Calculations on ordered Mg0.5Zn0.5O (P4/mmm, #123) (-4.5% strain along [100], no Poisson relaxation) with GW (G0W0 from PBE) yield a calculated band gap of 3.7 eV. Experimentally, Mg0.5Zn0.5O (alloy, P63mc) has a band gap of 4.5 eV (film).

Calculations on Sc5AlN6 (P2/m, #10) with optB88-vdW yield a calculated band gap of 0.2 eV.